SnZr3O8 (Amm2) / GGA-PBEsol / electron effective mass m* 0.63 m_0
Ba3Si4 (P42/mnm), under biaxial strain of +1.5% in the (110) plane, other dimensions fixed / PET-MAD-S 1.6+D3(BJ) (machine-learned potential) / energy relative to the unstrained structure 3.898 meV atom⁻¹ / average of the two in-plane principal stresses (tension taken as positive) 1.347 GPa
cubic perovskite barium titanate, under biaxial strain of +3% in the (001) plane / GGA-PBE / electron effective mass m* 0.64 m_0; vs measured: unstrained BaTiO3 (P4mm): electron mass = 6.5 m_e
ordered ZnS0.8Se0.2 (R3m), +1% [0001] uniaxial strain / GGA-PBEsol / cell length a 3.816 angstrom / c-axis lattice parameter 47.47 angstrom / crystal density 4.445 g cm⁻³ / mean distance to the closest neighbouring atom 2.338 angstrom / minimum first-shell coordination distance d_min of Se 2.399 angstrom / distance from Se to its farthest first-shell neighbor 2.447 angstrom
ordered Hf0.75Zr0.25O2 (P-4m2) / PBE0 / theoretical VBM–CBM gap 6.8 eV
high quartz (silica), under biaxial strain of +4.5% in the (0001) plane, other dimensions fixed / non-SCC DFTB (tight binding) / frequency of the lowest Γ-point optical mode (negative values denote imaginary frequencies) 131.2 cm⁻¹
L12 scandium trialuminide / GGA-PBE / density of states within about 0.2 eV of the Fermi energy 0.340 states/eV per atom / Fermi-surface average of vF 6.990 10⁵ m/s / polarization-averaged intraband plasma energy 5.703 eV / product of resistivity and electron mean free path, averaged over directions 13.30 10⁻¹⁶ Ω m²
rutile HfO2 (P42/mnm), +0.8% biaxial strain in the (001) plane / GGA-PBEsol / frequency of the lowest Γ-point optical mode (negative values denote imaginary frequencies) 96.95 cm⁻¹ / orientationally averaged electronic relative permittivity εr,∞ 4.713 / directionally averaged long-wavelength refractive index 2.171 / optical birefringence (extraordinary minus ordinary) 0.133; vs measured: unstrained HfO2 (phase not stated): electronic permittivity = 4 (from refractive index squared), refractive index = 2.122 (at 589 nm)
rutile titanium dioxide (P42/mnm) / MACE-MPA-0 (machine-learned potential) / single-crystal elastic constant C44 108.9 GPa / isotropic Poisson ratio (VRH) 0.278 / vL (polycrystal) 9.019 km/s / transverse sound velocity vt of the polycrystalline aggregate 5.003 km/s / elastic Debye temperature θD 753.4 K; vs measured: C44 = 123.9 GPa (rutile, single crystal), Poisson's ratio = 0.28 (296 K, purity 99.6%, sample density 4.01 g/cm3), longitudinal speed of sound = 9.21 km/s (rutile, isotropic polycrystalline average), transverse speed of sound = 5.14 km/s (rutile, polycrystal, Hill average from single-crystal data), Debye temperature = 781 K (from elastic constants, from Voigt-Reuss-Hill speeds of measured elastic constants)
Ti2VPtAl4 (Pmmm), P = 4 GPa / GGA-PBEsol / crystal density 6.421 g cm⁻³ / mean distance to the closest neighbouring atom 2.698 angstrom / mean first-shell distance ⟨R⟩ for the Al site 2.712 angstrom
ordered In0.5Ga0.5N (P3m1), under biaxial strain of -1.5% in the (11-20) plane / PET-OMAD-S (machine-learned potential) / energy relative to the unstrained structure 5.212 meV atom⁻¹ / average of the two in-plane principal stresses (tension taken as positive) -4.091 GPa
CsCl-type LiPd (Pm-3m) / GGA-PBEsol / vL (polycrystal) 4.222 km/s / transverse sound velocity vt of the polycrystalline aggregate 2.145 km/s / elastic Debye temperature θD 306.8 K
InScO3 (R32) / GGA-PBE / electron effective mass m* 0.35 m_0
cubic zinc sulfide, shear strain of +1.5% between the [110] and [001] directions / MACE-MPA-0 (machine-learned potential) / frequency of the lowest Γ-point optical mode (negative values denote imaginary frequencies) 249.4 cm⁻¹
GeSi2 (C2/m), under biaxial strain of +1.5% in the (001) plane / PET-MAD-S 1.6 (machine-learned potential) / cell volume per atom 21 Å³ per atom
Pb4GeSeTe4 (R3m), under biaxial strain of +1.6% in the (0001) plane / GFN1-xTB (tight binding) / energy relative to the unstrained structure 3.423 meV atom⁻¹ / average of the two in-plane principal stresses (tension taken as positive) 1.176 GPa
Ga4P2SbAs (Cm) / TASK / theoretical smallest direct gap 1.024 eV
Sn3Si3C4Ge2 (Cm), +2% biaxial strain in the (001) plane / GGA-PBEsol / distance from Ge to its farthest first-shell neighbor 2.618 angstrom / lattice strain perpendicular to the (001) planes -1.487 %
HfTa2C3 (C2/m) / DFT-LDA (remark: doubtful: it includes the strain energy of another functional's geometry) / ΔHf -0.8 eV/atom
cesium strontium bromide (Pnma) / PBE0@PBE / theoretical smallest direct gap 6.436 eV
HfSSe (P2/m), under biaxial strain of +2.25% in the (100) plane, other dimensions fixed / HSE / theoretical VBM–CBM gap 1.3 eV
Mg6O5S (P2/m), -1.5% uniaxial strain along [010] / MACE-MPA-0 (machine-learned potential) / cell volume per atom 11 Å³ per atom
Cr3Te (Fm-3m) / PET-OMat-S (machine-learned potential) / incompressibility 136 GPa
Sr2CaTi3O9 (Cmmm), -1% uniaxial strain along [010] / MACE-MPA-0 (machine-learned potential) / cell volume per atom 12 Å³ per atom
Ga2AlN3 (Cc) / PBEsol+D3(BJ) (remark: doubtful: it includes the strain energy of another functional's geometry) / ΔE vs. Imm2 order -0.456 meV atom⁻¹
Cu3Br2I (I4/mmm) / MACE-MPA-0 (machine-learned potential) / cell volume per atom 21 Å³ per atom
ordered W0.5Mo0.5S2 (P-6m2) / PET-OMAD-S+D3(BJ) (machine-learned potential) / cell volume per atom 16 Å³ per atom
ZrTaAlC (P-3m1) / r²SCAN / density of states within about 0.2 eV of the Fermi energy 0.321 states/eV per atom
Al3As2Sb (Imm2) / PET-OMat-S (machine-learned potential) / ΔHf -0.4 eV/atom
La2ScAlO6 (I4/m) / MACE-MPA-0+D3(BJ) (machine-learned potential) / cell volume per atom 12 Å³ per atom
ZrIrSi (Pnma) / PET-OMAD-S (machine-learned potential) / cell volume per atom 16 Å³ per atom
Ba2SnTiO6 (P4/mmm), under biaxial strain of +0.8% in the (001) plane / GGA-PBE / cell length a 5.849 angstrom / c-axis lattice parameter 4.103 angstrom / crystal density 6.354 g cm⁻³ / mean distance to the closest neighbouring atom 2.204 angstrom / minimum first-shell coordination distance d_min of Sn 2.052 angstrom / distance from Sn to its farthest first-shell neighbor 2.126 angstrom